How well do first-principles methods describe Mn5C2 (C2/c)?

Volume: calculated: r2SCAN meta-GGA 10.34 Å³/atom; r2SCAN+rVV10 10.2 Å³/atom; PET-OMat-S (machine-learned potential) 9.079 Å³/atom; GGA-PBEsol 8.689 Å³/atom; MACE-MPA-0 (machine-learned potential) 9.009 Å³/atom | experiment: 9.66 Å³/atom (298 K, diffraction)
Density: calculated: r2SCAN meta-GGA 6.85 g/cm³; GGA-PBEsol 8.073 g/cm³; r2SCAN+rVV10 6.94 g/cm³ | experiment: 7.36 g/cm³ (X-ray)